Calculated properties

formula & space group & case & method & remark & calculated band-gap energy [eV] & experiment \\
\hline
Al2 Ga3 N4 P1 & Cm & -2% biaxial strain in the (010) plane & PBEsol & - & 0.73 & - \\
Mo2 Ta1 & Cmmm & - & PBEsol & - & 0.00 & - \\
B6 Hf2 Ti1 & P6/mmm & on the lattice of ScHf2B6 & HSE06 & - & 0.00 & - \\
Y2ZrP3 & I4/mmm & - & N12 & - & 0.00 & - \\
B20 CoSi & P213 & -2.4% uniaxial strain along [110] & r2SCAN+rVV10 & - & 0.00 & - \\
Ni1 P1 Sn1 & F-43m & - & PBEsol & - & 0.00 & - \\
Cu2 La1 Lu1 O2 S2 & P4mm & - & LDA & - & 1.11 & - \\
LuO3 & Cmcm & +2% biaxial strain in the (001) plane, other dimensions held & TM & - & 0.00 & - \\
rock-salt CdS & - & +0.5% biaxial strain in the (110) plane & HSE06 & - & 1.19 & unstrained CdS (greenockite, P63mc): band gap = 2.4 eV \\
PtMn & P4/mmm & -0.8% uniaxial strain along [001] & MVS & - & 0.00 & unstrained PtMn (P4/mmm): band gap = 0 eV (metallic, no gap) \\
Au2 Ba1 Se4 Sn1 & I222 & - & r2SCAN0 & - & 2.30 & - \\
B2 C1 Mg2 & C2/m & - & HSE06 & doubtful & 0.00 & - \\